Simulation summary

Crystal  Space group  Functional  Remark  Result
LuYCl6  R-3, no. 148  r2SCAN  -  ρ_calc 3.57 g/cm³; E_hull (compound itself excluded from the hull) 19 meV/atom; energy of cohesion 4.61 eV per atom
Sr2CaAl2N4  C2/c  an estimate of Ce³⁺'s light (PBEsol ΔSCF and a learned potential's force constants, scaled to measurement)  -  estimated Eem (Ce³⁺, 5d→4f) 1.68 eV
Ho2Pt  Pnma  PBEsol  4f moments left out  magnetization M 0.00 μB/atom
Ba2NdBiO6  P21/c  r2SCAN  -  ΔHf -2.59 eV per atom
PrNiGe3  Cmmm, no. 65  r2SCAN  -  elastic shear modulus 71 GPa; Young's modulus 173 GPa
Sc2Ge3Te  Cmcm, no. 63  r2SCAN  -  calculated VBM–CBM gap 0.00 eV
UHf3C4  Cmmm, no. 65  r2SCAN  -  elastic shear modulus 160 GPa; Young's modulus 389 GPa
AgAlSiS4  I-4, no. 82  HSE06  -  calculated VBM–CBM gap 3.69 eV
AlIr2O6  P2_1/c, no. 14  r2SCAN  -  elastic shear modulus 120 GPa; Young's modulus 312 GPa
Pb8La4V5S22  P-1, no. 2  HSE06  -  calculated VBM–CBM gap 1.27 eV
Ba2LaAg5Se6  C2/m, no. 12  r2SCAN+rVV10  -  magnetization M 0.00 μB/atom
LiLaOTe  P4/nmm, no. 129  HSE06  -  calculated VBM–CBM gap 2.97 eV
Ca3(AsO4)2 (calcium orthoarsenate)  C2/c, no. 15  r2SCAN  -  calculated smallest direct band-gap energy Eg,dir 4.96 eV
CdSn2O5  Cmcm, no. 63  HSE06  -  average volume per atom 14.0 Å³/atom
B5AsP4  R3m, no. 160  HSE06+D3  -  calculated smallest direct band-gap energy Eg,dir 3.54 eV; bandgap calculated with spin–orbit coupling (SOC) 1.65 eV; ρ_calc 3.61 g/cm³; E_hull (compound itself excluded from the hull) 15 meV/atom
kappa-phase Zr9Mo4O3  -  r2SCAN  -  B0 165 GPa